PBEsol gives Pt2MnTa (space group I4/mmm, no. 139) an a-axis lattice constant of 3.859 Å and a c lattice constant of 7.898 Å.
r2SCAN predicts that a neutral Se vacancy (VSe) in Rb2SeF4Br2 (space group I4/mmm, no. 139) (36-atom supercell) has a mean outward NN displacement Δr around the defect of -0.017 Å and a largest host-atom relaxation distance of 2.292 Å.
PBEsol predicts that a neutral Te-on-Sb antisite defect (TeSb) in Y2SbTe (space group R-3m, no. 166) (supercell size: 28 atoms, reference: pure elements) has an E_form of -0.31 eV.
MVS gives Ir13Fe3 (space group Amm2, no. 38) a density of states within about 0.4 eV of the Fermi energy of 0.818 states/eV per atom, a spin polarization ratio near the Fermi energy of -4.71 % and a maximum local spin moment of 3.282 Bohr magnetons.
vdW-DF-cx+SOC predicts that Co2CsS2 (space group I4/mmm, no. 139) has a net magnetization of 0.31 Bohr magnetons per atom.
TM predicts that Cl on the Br site (ClBr) in AgRbH2Br4 (space group I222, no. 23) (1 out of 16) has a computed widest band gap in the vicinity of the Fermi level of 2.985 eV and a computed gap between the highest occupied and lowest unoccupied levels of 2.985 eV.
PET-MAD-S 1.6 (machine-learned potential) gives Ti2PSe2 (space group R-3m, no. 166) (remark: doubtful: it includes the strain energy of another functional's geometry) a formation energy from the elements of -1.31 eV atom⁻¹.
HSE06+D3(BJ) gives Cl on the S site (ClS) (next to 3 Hf) in TaHfS2Se2 (space group P3m1, no. 156) (1 out of 8) (remark: doubtful: it includes the strain energy of another functional's geometry) a substitution energy of 0.30 eV.
PBEsol gives a (010)-oriented surface of BiScS2 (space group C2/c, no. 15) (film 9.1 angstroms in thickness) a density of states within about 0.4 eV of the Fermi energy of 0.255 states/eV per atom.
HSE06 gives Pd on the Nb site (PdNb) in Nb3S4 (space group P63/m, no. 176) (1 out of 12) a density of states within about 0.4 eV of the Fermi energy of 0.277 states/eV per atom.
r2SCAN gives the (100) surface of Ti4Al (space group Imma) (6.6 Å film) a vacuum work function of 4.30 eV.
HSE06 gives S on the O site (SO) (4-fold site) in AuSrO2 (space group C2/m, no. 12) (1 out of 12) an a-axis lattice constant of 7.151 Å, a b-axis lattice constant of 10.06 Å, a c lattice constant of 3.653 Å, a ⟨d_NN⟩ (dopant site, 2-fold coordination) of 2.272 Å and a volumetric strain based on volume per atom of 3.636 %.
r2SCAN gives Al3PAs2 (space group Pm, no. 6) an a-axis lattice constant of 6.870 Å, a b-axis lattice constant of 3.967 Å and a c lattice constant of 9.717 Å.
r2SCAN gives a neutral interstitial Kr atom (Kr_i) in Au5Ba2As3 (space group P-4m2, no. 115) (supercell size: 30 atoms, reference: pure elements) an E_form of 3.16 eV.
PBEsol gives NbFeP (space group Pnma) a formation energy from the elements of -1.03 eV atom⁻¹.
WC gives a (001)-oriented surface of PtScGe (space group Pnma, no. 62) (film 11.1 angstroms in thickness) (remark: doubtful) a density of states within about 0.2 eV of the Fermi energy of 0.513 states/eV per atom.
LDA predicts that SrMgRh4 (space group F-43m) has a density of states within about 0.4 eV of the Fermi energy of 1.116 states/eV per atom, an arithmetic mean of the Voigt and Reuss shear moduli of 44.15 GPa, a VRH Young's modulus of 121.3 GPa, an elastic constant C11 of 197.3 GPa, an elastic constant C12 of 141.6 GPa and an elastic constant C44 of 60.13 GPa.
r2SCAN predicts that a neutral Au-on-Ga antisite (site 2 of 2) in Sc4AuGa3 (space group P4/mmm) (32-atom cell) has a mean outward NN displacement Δr around the defect of -0.001 Å and a largest host-atom relaxation distance of 0.203 Å.
PBEsol predicts that the (001) surface of Pb2SeTe (space group I41/amd) (9.4 Å film) has a computed direct gap E_g,dir of 0.270 eV. In the lab, bulk PbSe0.5Te0.5 (alloy, Fm-3m) shows a band gap of 0.3 eV (300 K, optical gap).
r2SCAN+SOC gives a (10-10)-oriented surface of CrTl2NaCl6 (space group P-3m1, no. 164) (film 6.0 angstroms in thickness) a net magnetization of 0.30 Bohr magnetons per atom.
HSE06 predicts that a (110)-oriented surface of gallium orthotantalate (space group C2/m, no. 12) (film 10.8 angstroms in thickness) has an electron affinity of 2.71 eV.
HSE06+D3(BJ) gives Bi on the Ge site (BiGe) (next to 6 Se) in SnGeSSe3 (space group P3m1, no. 156) (1 out of 6) a computed gap between the highest occupied and lowest unoccupied levels of 0.000 eV.
r2SCAN predicts that a neutral Sb vacancy (VSb) (6-fold site) in a sheet of BiScSb2Se6 (supercell size: 20 atoms, reference: pure elements) has an E_form of 2.50 eV.
r2SCAN predicts that VTa3Hf2C6 (space group P3m1, no. 156) has an a-axis lattice constant of 3.171 Å and a c lattice constant of 15.40 Å.
vdW-DF2 gives Nb substituting for Ta (site 2 of 2) in TaZn3 (space group P63/mmc) (1 in 12) (remark: doubtful: it includes the strain energy of another functional's geometry) a substitution energy of -0.48 eV.
r2SCAN+D3(BJ) predicts that P substituting for Se (site 3 of 3) in ZrSn2Se6 (space group P-3m1) (1 in 24) has an a-axis lattice constant of 3.801 Å, a c lattice constant of 18.66 Å, a ⟨d_NN⟩ (dopant site, 3-fold coordination) of 2.624 Å and a volumetric strain based on volume per atom of -0.648 %.
PBEsol gives AgPt5 (space group Cmmm, no. 65) (remark: without LO-TO splitting) an ω_max(Γ) of 202 cm^-1.
r2SCAN+rVV10 gives a (110)-oriented surface of NiMoNb2 (space group P4/mmm, no. 123) (film 6.8 angstroms in thickness) a vacuum work function of 4.64 eV.
HSE06 gives a neutral interstitial H atom (H_i) in D03 triiron aluminide (32-atom supercell) a total spin moment per cell of 65.62 Bohr magnetons and a maximum local spin moment of 3.042 Bohr magnetons.
HSE06 predicts that a neutral B interstitial in GaAlBAs3 (space group Cm) (36-atom cell) has a computed widest band gap in the vicinity of the Fermi level of 1.140 eV and a computed gap between the highest occupied and lowest unoccupied levels of 0.000 eV.
evGW@r2SCAN gives NbTaSc2O8 (space group Immm, no. 71) a computed electronic band gap of 4.38 eV.
r2SCAN predicts that a slab cut parallel to the (110) plane of Pd2Cr3 (approx. thickness 8 Å, Ta instead of the outermost Cr) (remark: doubtful) has a density of states within about 0.2 eV of the Fermi energy of 0.556 states/eV per atom, a spin polarization ratio near the Fermi energy of 39.81 % and a maximum local spin moment of 2.856 Bohr magnetons.